Simulation summary

Task: estimate the HSE06 hybrid DFT result for Cd3HgZn4Se8 (R3m, no. 160) (at a pressure of 3 GPa).
Answer: computed smallest direct gap 1.220 eV

Q: What does HSE12 give for Pb4Sn3S7 (Imm2)?
A: The computed smallest direct gap is 0.364 eV.

Task: estimate the DFT (PBEsol) result for cubic Mn3B7O13Br boracite (120° spin structure).
Answer: computed smallest direct gap 1.496 eV

Task: estimate the HSE06 hybrid DFT result for ordered Zr0.5Ti0.5Te2 (Cmc21, no. 36) (at a pressure of 1.5 GPa).
Answer: computed smallest direct gap 0.298 eV

Task: estimate the DFT-LDA result for PtSeO4 (Cmcm, no. 63).
Answer: computed smallest direct gap 0.513 eV

Task: estimate the evGW0@PBEsol result for NaF5 (I41/amd) (at 20 GPa).
Answer: computed smallest direct gap 1.556 eV and median energy of the optical transitions 1.873 eV

Task: estimate the r²SCAN+rVV10+SOC result for CaH2S2 (P-3m1) (on the lattice of SrH2S2).
Answer: computed smallest direct gap 3.991 eV

Q: What does r2SCAN meta-GGA give for Pb2Sn2HgS5 (Cm) (+1.5% biaxial strain in the (001) plane, other dimensions held)?
A: The computed smallest direct gap is 0.881 eV.

Task: estimate the SCAN result for AlSbSSe3 (P1, no. 1).
Answer: computed smallest direct gap 1.792 eV

Q: What does TPSS give for KCN (R3m) (at 10 GPa)?
A: The computed smallest direct gap is 5.923 eV.

Task: estimate the HSE06 hybrid DFT result for Sn2LaTaO6 (R-3, no. 148).
Answer: computed smallest direct gap 3.672 eV, shear modulus (Hill average) 30.41 GPa, Young's modulus (Hill average) 78.83 GPa, elastic constant C11 116.4 GPa, elastic constant C12 83.61 GPa and elastic constant C13 26.19 GPa

Q: What does HSE06 hybrid DFT give for Ge6Si3C (I-4m2, no. 119)?
A: The computed smallest direct gap is 0.467 eV.

Task: estimate the DFT (PBEsol) result for BePb3S2Se2 (R3m).
Answer: computed smallest direct gap 1.374 eV

Q: What does B3PW91 give for K4InBrCl4 (Cm)?
A: The computed smallest direct gap is 4.540 eV.

Q: What does HSE06 hybrid DFT give for C4H12F4O2S2Pb2 (P-1, no. 2) (at a pressure of 4.5 GPa)?
A: The computed smallest direct gap is 5.233 eV.

Q: What does revPBE0 give for β-cristobalite silica (I-42d, no. 122) ([100], [001] shear strain component = +6.75%)?
A: The computed smallest direct gap is 8.345 eV, the energy relative to the unstrained cell is 7.801 meV/atom and the shear stress is 2.750 GPa.
As measured, unstrained SiO2 (P42/mnm) has an optical gap of 8.75 eV (single crystal, 290 K, optical absorption threshold).

Task: estimate the HSEsol result for Cd7BeS6Se2 (P3m1, no. 156).
Answer: computed smallest direct gap 1.535 eV

Q: What does HSE06 hybrid DFT give for Sr4Bi2O (I4/mmm)?
A: The computed smallest direct gap is 1.643 eV.

Task: estimate the r²SCAN+D3(BJ) result for BiSb5S2Te7 (Cm, no. 8).
Answer: computed smallest direct gap 0.475 eV

Task: estimate the HSE06 hybrid DFT result for YInCO (P63mc, no. 186).
Answer: computed smallest direct gap 1.948 eV and median energy of the optical transitions 5.814 eV

Q: What does HSE06 hybrid DFT give for Sr3Lu2O5Te (P4/mmm, no. 123)?
A: The computed smallest direct gap is 3.239 eV, the shear modulus (Hill average) is 36.97 GPa, the Young's modulus (Hill average) is 98.44 GPa, the elastic constant C11 is 183.1 GPa, the elastic constant C12 is 126.0 GPa and the elastic constant C13 is 55.98 GPa.

Task: estimate the GW (G0W0 from r²SCAN) result for Ag2SiS3 (P21/c, no. 14) (+1% uniaxial deformation along [010]).
Answer: computed smallest direct gap 2.668 eV

Q: What does r²SCAN-L give for Ba3Ti2O7 (Imm2, no. 44)?
A: The computed smallest direct gap is 2.411 eV.

Task: estimate the DFT-LDA result for an atomically thin sheet of ordered GeSe0.5Te0.5.
Answer: computed smallest direct gap 0.681 eV